Computed values

With HSEsol, we obtain for PrAg16Ga8Al7Se32 [P1, triclinic] an average volume per atom of 24.5 Å3/atom. Calculations on ordered SnSe0.75S1.25 [P3m1, trigonal] with r²SCAN+rVV10 yield an average volume per atom of 24.3 Å3/atom. Calculations on Rb2NaCrF6 [Fm-3m] with r²SCAN+U yield an average volume per atom of 14.8 Å3/atom. Measurements on it find a volume of 14.91 Å³/atom (diffraction). With r²SCAN+rVV10, we obtain for InSb (indium antimonide) an average volume per atom of 34.7 Å3/atom. Measurements on InSb (F-43m) find a volume of 34.12 Å³/atom (diffraction).